Formula; Space group; System; Functional; Cell volume per atom [Å^3/atom]; measured
C26H8Br2F14N2O4; P-1; at 0.5 GPa; rVV10; 10.9; C26H8Br2F14N2O4 (P-1) at ambient pressure: volume 11.57 Å³/atom (100 K, diffraction)
Lu4Sb2BiAs; No. 160; R3m chemical order, 20% hetero-pairs; DFT (PBEsol); 26.1; -
Al3Ni2; No. 139; -; DFT (PBEsol); 12.5; -
ordered In0.875Ga0.125Se0.625S0.375; No. 156; at 1.5 GPa; rVV10; 27.6; -
TlH3Cu2S2O10; No. 12; -; SevenNet-0 (machine-learned potential); 11.7; -
ordered Zr0.75Ti0.25O2; No. 215; at 2.5 GPa; hybrid DFT (HSE06); 10.7; -
L10 RhV; -; uniaxial [100] strain of +2%; DFT (r2SCAN); 13.5; unstrained RhV (P4/mmm): volume 13.58 Å³/atom (diffraction)
IrAgCuBr6; No. 146; (0001) in-plane biaxial strain of +2.4%; r2SCAN+D3(BJ)-ATM; 26.0; -
AuFe4Hf5; No. 123; -; DFT (PBEsol); 15.7; -
Pt4TiEu3; No. 123; -; DFT (PBEsol); 20.0; -
Si2CN4; No. 41; (010) in-plane biaxial strain of -1.5%; hybrid DFT (HSE06); 12.9; -
Al3Bi2P3S3; No. 25; -; DFT (r2SCAN); 25.8; -